Simulation summary

Formula & Symmetry & System & lab value & Functional & Remark & Result \\
\hline
copper molybdate-III & P-1, No. 2 & antimony substitutional on copper, 1 of 4 replaced & - & r2SCAN & not the ground state & unit cell dimension a 4.666 Å; b 4.947 Å; c 5.729 Å; doped-site bond distance d_avg, averaged over the 4 nearest neighbours 1.976 Å; relative change in mean atomic volume -0.904 % \\
Rh2Zn4GeSi & P-6m2, No. 187 & gold substitutional on rhodium (next to 3 Ge and 8 Zn), 1 of 8 replaced & - & r²SCAN+SOC & - & density of states N(E) averaged over approximately EF ± 0.4 eV 0.166 states/eV per atom \\
sodium fluoride NaF3 & R-3m, No. 166 & (11-20) slab, thickness t = 3.7 Å & - & r2SCAN & - & E_surf 0.25 J/m^2 \\
CsB3H3 & Fm-3m, No. 225 & - & a = 9.564 Å (diffraction) & r2SCAN & - & unit cell dimension a 9.564 Å \\
Cd4Zn4SSe7 & P3m1, No. 156 & neutral interstitial fluorine, vs. pure elements, 48 atoms/cell & - & PBEsol & - & E_f -1.66 eV \\
CuMn2Sn2 intermetallic & P2/c, No. 13 & - & - & LDA & - & density of states N(E) averaged over approximately EF ± 0.4 eV 0.662 states/eV per atom; DOS spin polarization near EF -25.23 %; largest atomic spin magnetic moment 3.275 μB \\
ordered Ga0.125Al0.875As & Amm2, No. 38 & mercury substitutional on aluminum (site 4 of 4), 1 of 21 replaced & - & r²SCAN+D3(BJ)+SOC & doubtful: it includes the strain energy of another functional's geometry & substitution energy E_sub 2.15 eV \\
cesium vanadium iodide CsVI3 & P63/mmc, No. 194 & (10-10) slab, thickness t = 20.7 Å & - & HSE12 & not the ground state & largest atomic spin magnetic moment 2.825 μB \\
Sc2Rh3Ga intermetallic & P-3m1, No. 164 & neutral rhodium vacancy (next to 3 Ga and 5 Sc), 36-atom host supercell & - & r2SCAN & - & density of states N(E) averaged over approximately EF ± 0.4 eV 0.332 states/eV per atom \\
Sr2MnSi2O7 & P-421m, No. 113 & neutral strontium antisite on the manganese site, 48-atom host supercell & - & HSE06 & - & theoretical largest gap near EF 3.903 eV; theoretical occupied-unoccupied gap 3.903 eV; total spin magnetic moment of the cell 15 μB; largest atomic spin magnetic moment 4.242 μB \\
Fe2CoPt3 intermetallic & P4/mmm, No. 123 & palladium substitutional on platinum (site 3 of 4), 16.7% Pd doping & - & PBEsol & - & unit cell dimension a 2.669 Å; c 22.25 Å; doped-site bond distance d_avg, averaged over the 12 nearest neighbours 2.647 Å; relative change in mean atomic volume -0.239 % \\
TiNbWAl & F-43m & (110) surface, 11.2 Å film & - & r²SCAN+SOC & - & density of states N(E) averaged over approximately EF ± 0.2 eV 0.610 states/eV per atom \\